Computed values

La2YFe3Si6 [C2/m]; HSE; density of states N(E) averaged over approximately E_F ± 0.4 eV 0.546 states/eV per atom
ordered In0.6Al0.4P0.8Sb0.2 [R3m], (0001) in-plane biaxial strain of +4.5%; GGA-PBEsol; lowest optical phonon frequency at Γ (imaginary shown as negative) 31.42 cm-1
HGaO2 [Cmc21]; rVV10; volume per atom 9.2 Å^3/atom [experiment: HGaO2 (Pnma): volume = 8.22 Å³/atom (293 K, diffraction)]
ZnAgGaTe3 [Cm]; PET-MAD-S 1.6 (machine-learned potential); E_form -0.42 eV/atom
BaAgBiSe3 [P21/m]; GGA-PBEsol; Debye temperature from elastic constants 192.8 K
beta-cristobalite SiO2 [I-42d], (100) in-plane biaxial strain of +3%; r²SCAN (remark: doubtful); ε_⊥ (normal to the (100) plane) 1.164 %
Ba3OSe2 [P-3m1]; GGA-PBEsol; volume per atom 29.5 Å^3/atom
FeNi4 [Immm]; WC; density of states N(E) averaged over approximately E_F ± 0.2 eV 1.187 states/eV per atom; spin polarisation near the Fermi level -72.60 %; largest single-site spin moment (m_max) 2.687 μ_B
Sr2SnPbSi [Pm]; BEEF-vdW; volume per atom 32.4 Å^3/atom
BaCaBO3F [P-6]; r²SCAN; lowest optical phonon frequency at Γ (imaginary shown as negative) 106.9 cm-1; ⟨ε_∞⟩ 2.798; static refractive index n(0) averaged over directions 1.673; refractive index difference n_e − n_o -0.025
Ni6InSn [P-6m2]; GAM; E_form -0.24 eV/atom
HfSn3SSe7 [P3m1], biaxially strained by +2.4% in the (0001) plane, cell otherwise fixed; HSE06+D3(BJ); calculated minimum direct band gap 1.605 eV; energy relative to the unstrained structure 12.99 meV per atom; mean in-plane stress σ_∥ (positive = tensile) 3.418 GPa
TiMoGe [Pmm2]; GGA-PBEsol; density of states N(E) averaged over approximately E_F ± 0.2 eV 0.556 states/eV per atom; modulus of rigidity (Hill average) 74.17 GPa; E_Hill 196.3 GPa; bulk resistivity × MFP, directional mean 32.90 10⁻¹⁶ Ω m²; Poisson's ratio (Voigt–Reuss–Hill average) 0.323; polycrystalline longitudinal sound velocity 6.017 km s⁻¹
Cu3Al3Se4S2 [Cm]; r²SCAN; volume per atom 20.7 Å^3/atom
hexagonal diamond Si [P63/mmc], biaxially strained by +2% in the (11-20) plane, cell otherwise fixed; DFT-LDA; calculated band-gap energy 0.23 eV [experiment: unstrained Si (4H, P63/mmc): optical gap = 1.2 eV (single crystal)]
Mg2PbS3 [P-3m1], (0001) in-plane biaxial strain of -1%; PET-OMAD-S (machine-learned potential); volume per atom 19.8 Å^3/atom
ordered Sr0.5Ca0.5HgSn [P3m1]; HSE12s; bulk modulus K 43 GPa
KSbTe2 [R3m]; PBEsol on HSE06 bands + SOC; direction-averaged μ_e at 300 K 208.3 cm²/Vs; basal-plane component of the electron mobility tensor at 300 K 285.9 cm²/Vs; 300 K electron mobility along the crystallographic c-axis 53.24 cm²/Vs; isotropically averaged hole mobility (T = 300 K) 12.04 cm²/Vs; μ_h (⊥ c, 300 K) 14.62 cm²/Vs; hole mobility along the c axis at 300 K 6.890 cm²/Vs
Ge7C [Pm]; GGA-PBEsol; density of states N(E) averaged over approximately E_F ± 0.2 eV 0.117 states/eV per atom; modulus of rigidity (Hill average) 51.75 GPa; E_Hill 127.7 GPa; Poisson's ratio (Voigt–Reuss–Hill average) 0.234; Vickers hardness H_V from an empirical formula 7.814 GPa; polycrystalline longitudinal sound velocity 5.211 km s⁻¹
CdHgZn5Se7 [R3m]; HSE; E_form -0.76 eV/atom
1T-TaTe2 [P-3m1]; r2SCAN-L; density of states N(E) averaged over approximately E_F ± 0.2 eV 0.617 states/eV per atom; ⟨v_F⟩ 4.807 10⁵ m/s
LaYGa2Si2 [P-3m1], lattice fixed to that of LaYGa2Al2; GGA-PBEsol; ab-plane electron-phonon resistivity at 300 K 36.15 μΩ cm; phonon contribution to the c-axis resistivity at 300 K 62.05 μΩ cm; electron-phonon mass enhancement parameter λ 0.480; mean free path of electrons at 300 K 6.682 nm
CuTi2As3 [P-4m2]; HSE; calculated band-gap energy 0.00 eV
tetragonal BaO2 [I4/mmm], +1.5% uniaxial strain along [001]; r2SCAN+D3(BJ)-ATM; lowest optical phonon frequency at Γ (imaginary shown as negative) 162.4 cm-1; ⟨ε_∞⟩ 3.340; static refractive index n(0) averaged over directions 1.828; refractive index difference n_e − n_o 0.051 [experiment: unstrained BaO2 (I4/mmm): refractive index = 1.85 (at 589 nm, greatest principal value)]
BaAs3 [C2/m]; PET-MAD-S 1.6 (machine-learned potential) (remark: without LO-TO splitting); maximum zone-center phonon frequency (no LO-TO splitting) 240 cm-1
SrAgPdSi2 [I-4m2]; HSE; lowest optical phonon frequency at Γ (imaginary shown as negative) 87.85 cm-1
Sn7Si [I-42m]; SCAN+rVV10; density of states N(E) averaged over approximately E_F ± 0.2 eV 0.468 states/eV per atom
Ta4Ge3Sn [Pm]; HSE; density of states N(E) averaged over approximately E_F ± 0.2 eV 0.415 states/eV per atom
BeCuAgGeS4 [I-4]; DFT-LDA; hole conductivity effective mass (directional harmonic mean) 0.290 m_e
Sc4ZrRh [P4/mmm]; GGA-PBEsol; ab-plane ρ × λ 14.84 10⁻¹⁶ Ω m²; Poisson's ratio (Voigt–Reuss–Hill average) 0.315; polycrystalline longitudinal sound velocity 4.863 km s⁻¹; v_t (polycrystal) 2.526 km s⁻¹; Debye temperature from elastic constants 304.7 K
Ba6Se3TeS2 [C2/m], (001) in-plane biaxial strain of -2%; r²SCAN (remark: without LO-TO splitting); maximum zone-center phonon frequency (no LO-TO splitting) 189 cm-1
ordered MgMnSi0.75Ge0.25 [I4mm], under uniaxial strain of +1.5% in the [110] direction, other dimensions fixed; HSE (remark: not the ground state); density of states N(E) averaged over approximately E_F ± 0.4 eV 0.282 states/eV per atom; spin polarisation near the Fermi level -17.22 %; largest single-site spin moment (m_max) 4.183 μ_B